Computed values

With PBE0@PBE, we obtain for NaLiSe (F-43m) (-2.25% biaxial strain in the (001) plane) a theoretical direct band gap of 4.123 eV.
Calculations on BiAlO3 (R3m) (-3% biaxial strain in the (0001) plane) with PW91 yield a theoretical direct band gap of 2.917 eV.
With PBE, we obtain for rock-salt BaS (Fm-3m) (+2% uniaxial strain along [110]) a theoretical direct band gap of 2.252 eV. When unstrained BaS (NaCl type, Fm-3m) is measured, the smallest direct gap is 3.94 eV (single crystal, 2 K, direct gap at X point).
With HSE06@PBE, we obtain for zinc-blende AlAs (F-43m) a theoretical direct band gap of 2.538 eV. Measurements on it find a smallest direct gap of 3.0 eV (298 K).
Calculations on Ba2YPaO6 (Fm-3m) (at 10 GPa) with HSE06 yield a theoretical direct band gap of 5.754 eV.
Calculations on α-cristobalite SiO2 (-1% uniaxial strain along [001]) with HSE06@PBE yield a theoretical direct band gap of 7.423 eV. In the lab, unstrained SiO2 (P42/mnm) shows an optical gap of 8.75 eV (single crystal, 290 K, optical absorption threshold).
With mBJ, we obtain for β-SnS (+2.4% uniaxial strain along [001], other dimensions held) a theoretical direct band gap of 1.160 eV. As measured, unstrained SnS (alpha-SnS, orthorhombic Pnma) has a smallest direct gap of 1.3 eV (single crystal, 300 K, spectroscopic ellipsometry).
With HSE06, we obtain for PbFCl (P6_3/mmc) (+1% uniaxial strain along [0001], other dimensions held) a theoretical direct band gap of 4.627 eV. When unstrained PbFCl (P4/nmm) is measured, the optical gap is 4.59 eV (single crystal, transmission edge).